{"formula": "cubic yttrium hydride oxide", "sg": "F-43m, No. 216", "xc": "PBEsol ΔSCF, scaled to measurement", "estimated energy of Ce³⁺'s lowest 4f-5d absorption [eV]": 2.46}
{"formula": "F6 Lu1 Y1", "sg": "P-6, No. 174", "xc": "PBEsol ΔSCF, scaled to measurement", "estimated energy of Ce³⁺'s lowest 4f-5d absorption [eV]": 5.27}
{"formula": "strontium bromide iodide (SrIBr)", "sg": "Pnma, No. 62", "xc": "PBEsol ΔSCF estimate, scaled to measurement", "estimated energy of Ce³⁺'s lowest 4f-5d absorption [eV]": 4.04}
{"formula": "Al1 Cl1 H4 Sr1", "sg": "P-1, No. 2", "xc": "PBEsol ΔSCF estimate, scaled to measurement", "estimated energy of Ce³⁺'s lowest 4f-5d absorption [eV]": 3.15}
{"formula": "trigonal yttrium oxyfluoride", "xc": "PBEsol ΔSCF, scaled to measurement", "estimated energy of Ce³⁺'s lowest 4f-5d absorption [eV]": 3.43}
{"formula": "yttrium fluorosulfide (YSF)", "sg": "P6_3mc, No. 186", "xc": "PBEsol ΔSCF, scaled to measurement", "estimated energy of Ce³⁺'s lowest 4f-5d absorption [eV]": 2.70}